Calculated properties

SevenNet-l3i5 (machine-learned potential) gives full-Heusler Co2MnGa a bulk modulus of 180 GPa.
HSE06 hybrid DFT predicts that cubic NbLi7 (Fm-3m, cubic) (remark: doubtful: a missing or small moment may come from starting with too little spin, or none) has a N(E) within ~0.2 eV of EF of 1.193 states/eV per atom.
mBEEF gives trigonal B4NP2As (P3m1, trigonal) (remark: doubtful: it includes the strain energy of another functional's geometry) a ΔHf of -0.16 eV/atom.
MS-PBEl gives cubic Mn2CuIn (F-43m, cubic) a total magnetic moment per atom of 0.05 Bohr magnetons per atom.
MACE-MPA-0 (machine-learned potential) gives cubic MnRh2Ga (Fm-3m, cubic) a ΔHf of -0.56 eV/atom.
MACE-MPA-0 (machine-learned potential) predicts that tetragonal CdIn2O4 (cadmium indium oxide) (P-42m, tetragonal) has a volume of 18.1 Å³ per atom. Experiment gives CdIn2O4 (Fd-3m) a volume of 13.75 Å³/atom (diffraction).
SevenNet-0 (machine-learned potential) gives cubic ZrGa12 (Fm-3m, cubic) an elastic stiffness c11 of 35.07 GPa, an elastic stiffness c12 of 58.69 GPa and an elastic stiffness c44 of 15.72 GPa.
r2SCAN meta-GGA gives orthorhombic YIr2B2 (Fddd, orthorhombic) a volume of 14.6 Å³ per atom. Measurements on YIr2B2 (Fddd) find a volume of 14.40 Å³/atom (diffraction).
DFT-LDA predicts that monoclinic Na2ScBiSe2S2 (P2/m, monoclinic) ((001) in-plane biaxial strain of +1.5%) has a median ħω of optical transitions of 3.881 eV.
SevenNet-0 (machine-learned potential) predicts that monoclinic WMo3N4 (C2/m, monoclinic) (+2% uniaxial deformation along [001]) has a volume of 10.3 Å³ per atom.
MACE-MPA-0 (machine-learned potential) gives monoclinic ScInN2 (Cm, monoclinic) a volume of 12.3 Å³ per atom.
r2SCAN meta-GGA gives cubic perovskite barium titanium oxide (pressurized to 16 GPa) an electron band mass of 0.59 mₑ. Experimentally, BaTiO3 (P4mm) at ambient pressure has an electron mass of 6.5 m_e.
LAK predicts that orthorhombic KLaHf2O6 (Amm2, orthorhombic) (Amm2 starting geometry) (remark: doubtful: it includes the strain energy of another functional's geometry) has a ΔHf of -3.69 eV/atom.
mTASK gives SrFe2Se6 (P-31m) a total magnetic moment per atom of 0.58 Bohr magnetons per atom.
MACE-MPA-0 (machine-learned potential) gives monoclinic Y5Nb2O12 (C2/m, monoclinic) a ΔHf of -3.42 eV/atom.
r2SCAN meta-GGA gives rhombohedral PtAg3Ga4 (R3, rhombohedral) a N(E) within ~0.2 eV of EF of 0.362 states/eV per atom.
HISS predicts that monoclinic MnBGe (P21/m, monoclinic) (fixed MnBSi cell) (remark: doubtful) has a calculated minimum direct energy gap of 0.715 eV.
rVV10 gives triclinic ScAl3P4S12Se4 (P1, triclinic) an electron band mass of 0.93 mₑ.
r2SCAN meta-GGA predicts that orthorhombic WIr5Pd2 (Fmmm, orthorhombic) (fixed WPt5Pd2 cell) has a N(E) within ~0.2 eV of EF of 0.894 states/eV per atom.
HSE06 hybrid DFT predicts that chalcopyrite ZnSiP2 (I-42d) has a volume of 19.1 Å³ per atom.
DFT-LDA predicts that hafnium indium carbide MAX phase (P63/mmc, hexagonal) (remark: doubtful: it includes the strain energy of another functional's geometry) has a ΔHf of -0.80 eV/atom.
DFT (PBEsol) predicts that monoclinic In2Si2O7 (indium pyrosilicate) (P21/m, monoclinic) has a ΔHf of -2.27 eV/atom.
BEEF-vdW gives L12 TiIr3 (Pm-3m) (at 2 GPa) an elastic stiffness c44 of 231.7 GPa, a Poisson's ratio (Voigt–Reuss–Hill average) of 0.254, a vL (polycrystal) of 5.411 km s⁻¹, a S-wave velocity of the polycrystalline material of 3.107 km s⁻¹ and an elastic Debye temperature θD of 421.0 K.
HSE06 hybrid DFT predicts that Zn2SeS (P-4m2) has a calculated minimum direct energy gap of 2.679 eV and a reciprocal of the direction-averaged inverse hole effective mass of 0.370 mₑ.